Crystal & Symmetry & Case & Theory & Result & measured \\
\hline
MgGeO2 & R-3m, #166 & - & SevenNet-0 (machine-learned potential) & C44 23.41 GPa; Hill-averaged Poisson ratio 0.361; speed of sound (longitudinal, polycrystalline) 6.309 km/s; shear sound speed (polycrystalline) 2.941 km/s; θD^el 441.8 K & - \\
Ta2VN3 & P-6m2 & - & PET-OMAD-S (machine-learned potential) & C44 193.6 GPa; Hill-averaged Poisson ratio 0.225; speed of sound (longitudinal, polycrystalline) 6.873 km/s; shear sound speed (polycrystalline) 4.092 km/s; θD^el 627.0 K & - \\
ZnSiN2 & R3m, #160 & - & PET-OMAD-S (machine-learned potential) & C44 75.21 GPa; Hill-averaged Poisson ratio 0.281; speed of sound (longitudinal, polycrystalline) 7.988 km/s; shear sound speed (polycrystalline) 4.411 km/s; θD^el 669.0 K & - \\
stannite Cu2ZnGeTe4 & - & - & PBEsol & C44 32.77 GPa; Hill-averaged Poisson ratio 0.313; speed of sound (longitudinal, polycrystalline) 3.801 km/s; shear sound speed (polycrystalline) 1.982 km/s; θD^el 221.1 K & - \\
alpha-Bi & - & - & PET-OMAD-S (machine-learned potential) & C44 16.79 GPa; Hill-averaged Poisson ratio 0.316; speed of sound (longitudinal, polycrystalline) 2.300 km/s; shear sound speed (polycrystalline) 1.193 km/s; θD^el 122.2 K & C44 11.23 GPa (single crystal, 298 K, adiabatic), Poisson's ratio 0.33 (293 K, isotropic solid), longitudinal speed of sound 2.18 km/s (polycrystal, 293 K), transverse speed of sound 1.1 km/s (293 K, isotropic solid), Debye temperature 119 K (0 K) \\
alpha-Li3Sb & - & - & PET-OMAD-S (machine-learned potential) & C44 14.16 GPa; maximum phonon frequency at Γ (simulation cell) 423.7 cm^-1; Hill-averaged Poisson ratio 0.182; speed of sound (longitudinal, polycrystalline) 4.395 km/s; shear sound speed (polycrystalline) 2.740 km/s; θD^el 335.5 K & - \\
NaTaP2 & R-3m, #166 & - & SevenNet-l3i5 (machine-learned potential) & C44 42.10 GPa; Hill-averaged Poisson ratio 0.320; speed of sound (longitudinal, polycrystalline) 4.304 km/s; shear sound speed (polycrystalline) 2.216 km/s; θD^el 275.9 K & - \\
B2 NiAl & - & pressurized to 2.5 GPa & PBEsol & C44 135.0 GPa; Hill-averaged Poisson ratio 0.307; speed of sound (longitudinal, polycrystalline) 6.905 km/s; shear sound speed (polycrystalline) 3.640 km/s; θD^el 535.9 K & NiAl (Pm-3m) at ambient pressure: C44 116.8 GPa (single crystal), Poisson's ratio 0.318 (ultrasonic pulse-echo) \\
ZrPd2Si2 & I4/mmm, #139 & - & PET-OMAD-S (machine-learned potential) & C44 71.53 GPa; Hill-averaged Poisson ratio 0.341; speed of sound (longitudinal, polycrystalline) 5.651 km/s; shear sound speed (polycrystalline) 2.777 km/s; θD^el 372.5 K & - \\
matlockite-type BaFI & P4/nmm & - & PET-OMAD-S (machine-learned potential) & C44 17.96 GPa; Hill-averaged Poisson ratio 0.307; speed of sound (longitudinal, polycrystalline) 2.888 km/s; shear sound speed (polycrystalline) 1.524 km/s; θD^el 167.1 K & C44 19.2 GPa (sound velocities) \\
TaNbMo2 & Fm-3m, #225 & - & r2SCAN & C44 59.00 GPa; direction-averaged Drude plasma frequency 8.094 eV; ρ0λ averaged over transport directions 6.775 10⁻¹⁶ Ω m²; Hill-averaged Poisson ratio 0.348; speed of sound (longitudinal, polycrystalline) 5.394 km/s; shear sound speed (polycrystalline) 2.603 km/s & - \\
HgCdS2 & P3m1, #156 & - & PET-MAD-S 1.6 (machine-learned potential) & C44 10.98 GPa; Hill-averaged Poisson ratio 0.390; speed of sound (longitudinal, polycrystalline) 3.528 km/s; shear sound speed (polycrystalline) 1.499 km/s; θD^el 170.8 K & - \\